Ru2CoPtSi8 in P4mm by r2SCAN (remark: doubtful: it includes the strain energy of another functional's geometry) -> ΔE_f -0.35 eV per atom
monoclinic As1 Ga1 In1 Sb1 in C2/m by PBEsol -> volume per atom 22.5 Å³ per atom
hexagonal silica in P6₄22, +3% uniaxial strain along [1-100] by r2SCAN -> calculated bandgap 6.21 eV [measured: unstrained SiO2 (amorphous, fused silica): band gap = 9.0 eV (298 K)]
rhombohedral S1 Sb2 Se1 Te1 in R3m by LDA (VWN) -> calculated minimum direct energy gap 0.416 eV
LaAlPb in I41md by optB88-vdW (remark: doubtful: it includes the strain energy of another functional's geometry) -> ΔE_f -0.37 eV per atom
anatase-type zirconia in I4₁/amd by rigid-ion Morse (force field) (remark: doubtful) -> ΔE (vs. P42/nmc phase) 30.47 meV per atom
rhombohedral In5 P4 Sb1 in R3m by PBEsol -> volume per atom 27.1 Å³ per atom
AlB2-type ThAl₂, +1.2% uniaxial strain along [0001] by MACE-MPA-0 (machine-learned potential) -> volume per atom 23.4 Å³ per atom [measured: unstrained ThAl2 (P6/mmm): volume = 23.13 Å³/atom (diffraction)]
orthorhombic tritungsten carbide in Pnma, on the lattice of Cr3C by LAK -> density of states within about 0.4 eV of the Fermi energy 0.345 states/eV per atom
orthorhombic Cd1 F2 H2 Zn1 in Cmmm by PBE+D2 (remark: doubtful: it includes the strain energy of another functional's geometry) -> ΔE_f -0.93 eV per atom
trigonal Ca1 Cd1 H2 Sn1 in P3m1 by PBEsol (remark: without LO-TO splitting) -> maximum zone-center phonon frequency (no LO-TO splitting) 1279 1/cm
Na3SrYSe4 in P-43m by PBE -> ΔE_f -1.27 eV per atom
tetragonal O6 Pb1 Ru2 Sr1 in I4̄2m, -2% biaxial strain in the (110) plane by MACE-MPA-0 (machine-learned potential) -> strain energy per atom 7.392 meV per atom, avg. in-plane stress (+ = tension) -4.748 GPa
ZrTa3Nb4N8 in P3m1 by r2SCAN -> volume per atom 10.8 Å³ per atom
trigonal S3 Se1 Sn1 Zr1 in P3m1 by LDA -> volume per atom 22.3 Å³ per atom
cubic tungsten dinitride in Fd3̄m by PBE -> calculated bandgap 0.71 eV
CdZnHg2Te4 in P-42m, +3% uniaxial strain along [001], other dimensions held by PBEsol -> strain energy per atom 4.703 meV per atom, uniaxial stress (tension positive) 1.667 GPa
tetragonal N6 Nb4 Ta1 V1 in P4/mmm, at 5 GPa by PBEsol -> volumetric change -1.454 %
Co3Fe in Pm-3m by SevenNet-0 (machine-learned potential) -> isotropic shear modulus μ (Hill approximation) 47.16 GPa, polycrystalline Young's modulus (Hill) 131.2 GPa, elastic stiffness constant C11 223.1 GPa, elastic stiffness constant C12 188.2 GPa, elastic stiffness constant C44 89.27 GPa, Hill-averaged Poisson ratio 0.391
orthorhombic tantalum pentoxide in Pmmn by PBE -> ΔE (vs. I4/mmm phase) -108.3 meV per atom
orthorhombic Si4 Ti3 W1 in Pmmm by r2SCAN+rVV10 -> volume per atom 14.3 Å³ per atom
monoclinic Mo1 Si8 Ti3 in P2/m by LAK -> density of states within about 0.4 eV of the Fermi energy 0.497 states/eV per atom
trigonal Mg3 O8 Zn5 in P3m1, +2% uniaxial strain along [1-100] by rigid-ion Morse (force field) -> strain energy per atom 1.381 meV per atom, uniaxial stress (tension positive) 1.905 GPa
Zn5S3Te2 in C2, +3% uniaxial strain along [010] by HSE06@PBE -> calculated minimum direct energy gap 2.445 eV
monoclinic Mo1 Se5 Te3 W3 in Pm by MACE-MPA-0+D3(BJ) (machine-learned potential) (remark: without LO-TO splitting) -> maximum zone-center phonon frequency (no LO-TO splitting) 311 1/cm
InGaZnO4 in R3m, +0.75% biaxial strain in the (0001) plane by r2SCAN -> strain energy per atom 1.207 meV per atom, avg. in-plane stress (+ = tension) 2.132 GPa
tetragonal Bi1 Na2 O6 Ta1 in P4/mmm by PBE -> unit-cell parameter a 4.081 angstrom, unit-cell parameter c 8.173 angstrom, ρ 6.489 g/cm^3, mean nearest-neighbour distance 2.169 angstrom, min. Bi–1NN distance 2.040 angstrom, distance from bismuth to the furthest atom in its first coordination sphere 2.131 angstrom
tetragonal Cd1 Se5 Zn4 in I4̄m2, +2.4% biaxial strain in the (001) plane, other dimensions held by LDA -> electron effective mass 0.07 mₑ
monoclinic Hf1 Mo1 O5 in C2/m, -1.6% uniaxial strain along [100] by PET-OMat-S (machine-learned potential) -> volume per atom 14.5 Å³ per atom
monoclinic La1 O7 Sc1 Si2 in C2, at 8 GPa by PBEsol -> calculated bandgap 4.87 eV
trigonal I1 Mg1 P1 Zn1 in P3m1 by SevenNet-0 (machine-learned potential) -> minimum optical phonon frequency ω_min at the Γ point (imaginary modes negative) 30.54 1/cm
orthorhombic Ni1 Pd1 W2 in Pmmm by PBEsol -> density of states within about 0.2 eV of the Fermi energy 0.949 states/eV per atom, average band velocity magnitude at E_F 3.413 10⁵ m/s